First-principles data

Experiment gives KPrS2 (R-3m) a volume of 27.77 Å³/atom (302 K, diffraction).
Task: estimate the r²SCAN+rVV10 result for KPrS2 (R-3m).
Answer: cell volume per atom 27.9 Å³/atom

Task: estimate the r²SCAN+rVV10 result for PbSO4 (Pnma).
Answer: cell volume per atom 14.3 Å³/atom

Experiment gives Ba2H3Br (P-3m1) a volume of 21.56 Å³/atom (diffraction).
Task: estimate the DFT (r2SCAN) result for Ba2H3Br (P-3m1).
Answer: cell volume per atom 21.9 Å³/atom

Task: estimate the DFT (r2SCAN) result for ordered ZnSn0.5Si0.5As2 (I-4).
Answer: cell volume per atom 23.3 Å³/atom

Task: estimate the DFT (r2SCAN) result for Lu2Ti4O11 (C2/c).
Answer: cell volume per atom 11.6 Å³/atom

Experimentally, LiAlMo2O8 (P-1) has a volume of 12.83 Å³/atom (diffraction).
Q: What does DFT (r2SCAN) give for LiAlMo2O8 (P-1)?
A: The cell volume per atom is 12.5 Å³/atom.

Task: estimate the DFT (r2SCAN) result for Y2RuO6 (P21/c).
Answer: cell volume per atom 12.8 Å³/atom

Task: estimate the r²SCAN+U result for MgV5O12 (P1).
Answer: cell volume per atom 13.4 Å³/atom

Measurements on Co10Ge3O16 (R-3m) find a volume of 10.18 Å³/atom (295 K, diffraction).
Q: What does r²SCAN+U give for Co10Ge3O16 (R-3m)?
A: The cell volume per atom is 10.2 Å³/atom.

Q: What does DFT (r2SCAN) give for YSc(BO3)2 (R-3)?
A: The cell volume per atom is 10.9 Å³/atom.

Q: What does DFT (r2SCAN) give for AgZnVO4 (I-4)?
A: The cell volume per atom is 15.2 Å³/atom.

Q: What does DFT (r2SCAN) give for BaSrPtO3 (C2/m)?
A: The cell volume per atom is 16.4 Å³/atom.